CsOsO<sub>4</sub> [I4<sub>1</sub>/a, tetragonal] was studied in r2SCAN meta-GGA, where its average volume per atom equals 21.6 Å³ per atom.

Measurements on NbFe6Ge6 (P6/mmm) find a volume of 13.40 Å³/atom (diffraction). NbFe6Ge6 [P6/mmm] was studied in r2SCAN meta-GGA, where its average volume per atom equals 13.6 Å³ per atom.

Within r2SCAN meta-GGA, LuUCN [P4/mmm, tetragonal] is found to have an average volume per atom of 14.5 Å³ per atom.

Within r2SCAN meta-GGA, Ca<sub>2</sub>Pt<sub>3</sub>Ga [R-3m, rhombohedral] is found to have an average volume per atom of 18.5 Å³ per atom.

RbAuSe<sub>3</sub> [C2/c, monoclinic] was studied in r2SCAN+rVV10, where its average volume per atom equals 29.6 Å³ per atom.

TiFeBe2Ge [I4/mmm] (no spin) was studied in r2SCAN meta-GGA, where its average volume per atom equals 11.6 Å³ per atom.

Within r2SCAN meta-GGA, EuBe<sub>3</sub>Al<sub>2</sub>O<sub>7</sub> [Cm, monoclinic] is found to have an average volume per atom of 9.1 Å³ per atom.

MoMnOsGa [I-4m2, tetragonal] was studied in r2SCAN meta-GGA, where its average volume per atom equals 14.4 Å³ per atom.